Formula, Space group, System, Functional, Remark, Result, measured
cubic CsPbBr3, Pm-3m, +5.4% shear strain between [001] and [110], GGA-PBEsol, without LO-TO splitting, highest optical phonon frequency at Γ 95 cm^-1, -
In6NBr3, Fm-3m, -, PBE+D4, -, V/N 33.4 A^3/atom, -
Co2BiTiO6, R3, -, PET-OMat-S (machine-learned potential), -, elastic stiffness constant C44 41.75 GPa; polycrystalline Poisson's ratio ν (Hill average) 0.337; longitudinal wave speed cL in a polycrystal 5.466 km s⁻¹; vt (polycrystal) 2.708 km s⁻¹; θD^el 402.9 K, -
Zr2BiLiSe6, Pmm2, at 0.5 GPa, GGA-PBEsol, -, directional harmonic mean hole mass ⟨1/mh*⟩⁻¹ 0.642 m₀, -
AlCoIrTa, P4mm, -, DFT-LDA, -, DOS near EF (about ±0.2 eV) 0.591 states/eV per atom; average Fermi velocity 4.653 10⁵ m/s, -
GaScYN3, Imm2, -, GGA-PBE, -, directional harmonic mean hole mass ⟨1/mh*⟩⁻¹ 0.571 m₀, -
HfN, P63/mmc, at 5 GPa, GGA-PBE, -, V/N 11.4 A^3/atom, HfN (Fm-3m) at ambient pressure: volume 11.53 Å³/atom (diffraction)
Nb2HfN3, P-3m1, -, PET-OMat-S (machine-learned potential), -, E_f -1.23 eV atom⁻¹, -
AgLi2Sb, F-43m, -, GGA-PBEsol, -, lattice constant a 6.545 angstrom; mass density 5.770 g/cm3; average distance from each atom to its closest neighbor 2.834 angstrom, a = 6.583 Å (diffraction)
SnSSe, -, "sheet, +1.5% uniaxial strain in its plane, at right angles to a shortest lattice vector", GGA-PBE, -, VBM depth below vacuum 6.12 eV, -
Al2CrMn, Fm-3m, -, MACE-MPA-0 (machine-learned potential), -, lowest q = 0 optical phonon frequency ν_opt (minus sign if imaginary) 145.0 cm^-1, -
Ta2CaSrO6, I-42m, +3% biaxial strain in the (110) plane, PBE+rVV10L, -, computed energy gap 0.00 eV, -
AlGaP2, P-4m2, -, PBE+D3(BJ), -, V/N 20.2 A^3/atom, -
Y2GeSiO7, Cm, "+3% uniaxial strain along [001], other dimensions held", HSE06@PBE, -, computed lowest direct bandgap 6.203 eV, -
LiGaTaP3, Ama2, -, r²SCAN, -, E_f -0.35 eV atom⁻¹, -
Sb2Se2Te, -, freestanding sheet, HSE06@PBE, doubtful, VBM depth below vacuum 5.25 eV, -
GeSiO4, Cmmm, at 8 GPa, SevenNet-l3i5 (machine-learned potential), -, V/N 8.5 A^3/atom, -
AlTi, Cmmm, -, GGA-PBEsol, doubtful: it relaxed to a cell whose proportions differ from the given one's by over 8%, DOS near EF (about ±0.2 eV) 0.917 states/eV per atom; average Fermi velocity 3.657 10⁵ m/s, -
Al4GaBN6, Cm, at 3 GPa, GLLB-SC, -, directional harmonic mean hole mass ⟨1/mh*⟩⁻¹ 0.828 m₀, -
ZnMg, Pm-3m, -, GGA-PBEsol, doubtful: it includes the strain energy of another functional's geometry, E_f -0.05 eV atom⁻¹, ZnMg (phase not stated): formation enthalpy -17.6 kJ/mol
HfZrGe2O8, Pmm2, at 8 GPa, optB88-vdW, -, computed lowest direct bandgap 1.256 eV, -
Ta3VO10, Pm, "+2% biaxial strain in the (001) plane, other dimensions held", SevenNet-0 (machine-learned potential), -, strain energy 12.38 meV atom⁻¹; average in-plane stress (tensile positive) 6.091 GPa, -
SiGe, P-3m1, -, B3LYP, -, computed lowest direct bandgap 1.842 eV, -
BiAuF4, Cmmm, -, revTPSS, -, computed energy gap 0.46 eV, -
cubic Na3SbSe4, I-43m, -, PET-OMat-S (machine-learned potential), -, V/N 27.0 A^3/atom, volume 26.38 Å³/atom (diffraction)
MnMg3O4, Pm-3m, -, PET-OMat-S (machine-learned potential), -, V/N 10.2 A^3/atom, -
GaIn2PSb2, Imm2, +1.8% shear strain between [100] and [001], PET-OMat-S (machine-learned potential), -, strain energy 1.028 meV atom⁻¹; shear stress 0.593 GPa, -
Na6AsPS4Se4, P1, -, PBEsol+D3(BJ), -, electron band mass 0.50 m₀, -
MnCaO3, Pm-3m, at 7.5 GPa, LDA+U, -, magnetization M 0.00 μ_B/atom, -
VCuOTe, P4/nmm, -0.5% biaxial strain in the (001) plane, GGA-PBE, -, DOS near EF (about ±0.2 eV) 0.442 states/eV per atom; degree of spin polarisation around EF 76.20 %; max. atomic spin moment ms 1.925 μ_B, -
SnNbSe2Te2, -, freestanding sheet, GGA-PBE, -, computed energy gap 0.00 eV, -
Ge3SiO8, Cmmm, "+1.5% biaxial strain in the (100) plane, other dimensions held", AM05, -, electron band mass 0.22 m₀, -